Calculated properties

crystal & symmetry & system & functional & remark & maximum zone-center phonon frequency (no LO-TO splitting) [cm⁻¹] & expt. \\
\hline
SrGeS2 & Pm & - & PET-OMat-S (machine-learned potential) & without LO-TO splitting & 327 & - \\
FLa2O4Tl & C2/m & - & DFT (PBEsol) & without LO-TO splitting & 473 & - \\
HfNi2Si2 & I4/mmm & in the unit cell of TiNi2Si2 & r2SCAN meta-GGA & without LO-TO splitting & 540 & - \\
Pd2Si2Yb & I4/mmm & in the unit cell of YbNi2Si2 & MACE-MPA-0 (machine-learned potential) & without LO-TO splitting & 547 & - \\
Rh5Ti & Cmmm & ε_[001] = +2%, uniaxial & HSE06 hybrid DFT & without LO-TO splitting & 268 & - \\
C3TaTiW & P3m1 & - & r2SCAN meta-GGA & without LO-TO splitting & 666 & - \\
CSi3 & P-3m1 & ε_[11-20] = +2%, uniaxial & GFN1-xTB (tight binding) & without LO-TO splitting & 658 & - \\
MnNb4 & I4/m & +1% (001) biaxial strain & DFT (PBEsol) & without LO-TO splitting & 252 & - \\
RuCuAl2 & Cmmm & - & MACE-MPA-0 (machine-learned potential) & without LO-TO splitting & 383 & - \\
Nb2Pt & I4/mcm & - & HSE06 hybrid DFT & without LO-TO splitting & 275 & - \\
CaRuSe6Sr2 & I4/m & - & SevenNet-0 (machine-learned potential) & without LO-TO splitting & 211 & - \\
AgAl2Sc3 & P4/mmm & - & SevenNet-l3i5 (machine-learned potential) & without LO-TO splitting & 260 & - \\
CoSiTi & P-62m & - & DFT (PBEsol) & without LO-TO splitting & 451 & - \\
CsH2KPd & I4mm & - & r2SCAN meta-GGA & without LO-TO splitting & 1692 & - \\
ordered ZrTa0.5Nb0.5Ge & Immm & -3% (001) biaxial strain & HSE06 hybrid DFT & without LO-TO splitting & 306 & - \\
L10 PtV & - & - & HSE06 hybrid DFT & without LO-TO splitting & 241 & - \\
AgAl3NiPt & P4mm & in the unit cell of PtNiCuAl3 & DFT (PBEsol) & without LO-TO splitting & 422 & - \\
ordered Mg0.75Hg0.25O & Pmmm & - & SevenNet-0 (machine-learned potential) & without LO-TO splitting & 548 & - \\
Y3AuAl3Ge2 & P-62m & - & PET-MAD-S 1.6 (machine-learned potential) & without LO-TO splitting & 293 & - \\
Au3Hg2 & I4/mmm & - & HSE06 hybrid DFT & without LO-TO splitting & 116 & - \\
MnAlH6 & R-3 & - & DFT (PBEsol) & without LO-TO splitting & 1849 & - \\
BaScGeF & P4/nmm & on the lattice of BaAlGeF & r2SCAN meta-GGA & without LO-TO splitting & 301 & - \\
CdSe2Sn & P4/mmm & - & vdW-DF2 & without LO-TO splitting & 105 & - \\
LaPd2Au & R-3m & - & PET-OMAD-S (machine-learned potential) & without LO-TO splitting & 169 & - \\
cubic HgTe & F-43m & ε_[111] = +1%, uniaxial & DFT (PBEsol) & without LO-TO splitting & 109 & HgTe (zinc blende, F-43m): highest zone-centre phonon = 116 cm⁻¹ (film, 1.5 K, resonant Raman scattering) \\
Zr4V2C3 & P31m & - & DFT (PBEsol) & without LO-TO splitting & 640 & - \\
NbOsP & F-43m & - & DFT (PBEsol) & without LO-TO splitting & 263 & - \\
ordered Mg0.2Zn0.8S0.8Se0.2 & R3m & +3% (0001) biaxial strain & DFT (PBEsol) & without LO-TO splitting & 371 & - \\
MgAu2S4 & I41/a & - & DFT (PBEsol) & without LO-TO splitting & 374 & - \\
LaLuO6Y2 & P3m1 & - & HSE06 hybrid DFT & without LO-TO splitting & 563 & - \\
LiHgBr3 & C2/m & +1% biaxial strain in the (001) plane & HSE06+D3(BJ) & without LO-TO splitting & 290 & - \\
AlIn3NSb3 & Amm2 & - & r2SCAN meta-GGA & without LO-TO splitting & 447 & - \\